Crystal; Space group; System; Functional; Remark; Result; measured
AlLa2Se5; No. 14; -; r2SCAN+rVV10; -; enthalpy of formation -1.78 eV/atom; -
(100)-oriented CrY2C2 surface; No. 62; -; r2SCAN; -; surface energy 1.45 J/m²; -
kesterite copper zinc silicon sulfide; -; -; AFQMC on cohesion (with the RPA's size correction); -; "AFQMC atomization energy per atom 3.92 eV/atom; correlation share of E_coh 44 %"; -
BiAl3Te3; Cmc21; -; r2SCAN+rVV10; -; cell volume per atom 32.0 Å3/atom; -
Ni2Ga2O5; C2/m; -; r2SCAN+U; -; enthalpy of formation -1.76 eV/atom; -
dicalcium silicide; No. 189; -; r2SCAN; -; enthalpy of formation -0.50 eV/atom; Ca2Si (Pnma): formation enthalpy = -168 kJ/mol (powder, 298 K, Knudsen effusion mass spectrometry and microbalance)
NbTiMg2O5N; No. 1; -; r2SCAN; -; cell volume per atom 10.7 Å3/atom; -
copper(II) phosphate; No. 2; -; r2SCAN+rVV10; -; theoretical bandgap 1.19 eV; -
Ir2BaO5; No. 166; -; r2SCAN; -; magnetization M 0.00 μB per atom; -
In3PtLi3Sb4; No. 215; -; a learned potential, on a structure that the potential relaxed and DFT didn't; -; "mean atomic volume of the structure optimised with a machine-learned potential and not with DFT 25.03 Å3/atom; MLIP formation energy (MLIP-relaxed structure, no DFT relaxation) -0.281 eV/atom; energy relative to competing phases from a machine-learning potential, on a geometry optimized with the potential but not with DFT 204 meV atom⁻¹"; -
Al2BN3; R3m; -; r2SCAN; -; cell volume per atom 9.0 Å3/atom; -
Mn3V4LiNa8H24; No. 221; -; r2SCAN+rVV10; -; cell volume per atom 10.1 Å3/atom; -
Al3C2N; P2/m; -; r2SCAN; -; enthalpy of formation -0.57 eV/atom; -
Cd6AgTlO8; No. 225; -; r2SCAN; -; magnetization M 0.00 μB per atom; -
HfCoYN3; No. 12; -; r2SCAN; -; "D_calc 8.58 g/cc; cohesive energy per atom 6.14 eV/atom"; -
V5La2Sb3; No. 63; -; r2SCAN+rVV10; -; enthalpy of formation -0.57 eV/atom; -
copper manganite; No. 14; -; r2SCAN+U; the magnetic order is undecided; magnetization M 0.00 μB per atom; -
BaLiB8; No. 129; -; r2SCAN; -; enthalpy of formation -0.41 eV/atom; -
Ga2V5Ti; No. 47; -; r2SCAN; -; theoretical bandgap 0.00 eV; -
Zr2S5; No. 166; -; r2SCAN+rVV10; -; "highest magnetic moment on any atom 0.14 μ_B; saturation magnetisation μ_0M_s 0.00 T; abs((N_↑ − N_↓)/(N_↑ + N_↓)) at E_F 0.00 %; lowest energy among non-FM spin configurations, referenced to FM -4 meV per magnetic atom"; -
BiSbF; R-3m; -; r2SCAN+rVV10; -; theoretical bandgap 0.00 eV; -
Ba4SiP4; No. 137; -; LAK; -; cell volume per atom 31.8 Å3/atom; -
ZnGeN2; P-4m2; -; r2SCAN; -; cell volume per atom 11.3 Å3/atom; ZnGeN2 (Pna21): volume = 11.40 Å³/atom (diffraction)
CoFe5Ge2; No. 224; -; r2SCAN; -; theoretical bandgap 0.00 eV; -
V7Mg9O16; No. 12; -; r2SCAN+U; -; "highest magnetic moment on any atom 2.21 μ_B; saturation magnetisation μ_0M_s 0.00 T; lowest energy among non-FM spin configurations, referenced to FM -234 meV per magnetic atom"; -
SnCs4Te4; No. 121; temperature: 300, carriers: electrons, doping: 19; AMSET in r2SCAN with spin-orbit coupling; -; "n-type carrier mobility at 300 K computed with AMSET 0.0 cm²/(V s); S (AMSET, n_e = 10¹⁹ cm⁻³, T = 300 K) -496 μV/K"; -
Co2MnO5(OH); Pmn21; (110) surface; r2SCAN; -; surface energy 1.28 J/m²; -
NiPd2O3; Pm; -; r2SCAN+U; -; "highest magnetic moment on any atom 1.68 μ_B; saturation magnetisation μ_0M_s 0.03 T; abs((N_↑ − N_↓)/(N_↑ + N_↓)) at E_F 24 %; lowest energy among non-FM spin configurations, referenced to FM -57 meV per magnetic atom"; -
Bi4Pd3Rh2; No. 11; -; r2SCAN+rVV10; -; enthalpy of formation -0.22 eV/atom; -
PtSe; P42/mmc; -; r2SCAN; -; theoretical bandgap 0.14 eV; -
AlTiS3; C2/m; -; r2SCAN+rVV10; -; enthalpy of formation -1.43 eV/atom; -
Sr5VSb4; P1; -; r2SCAN; -; enthalpy of formation -1.06 eV/atom; -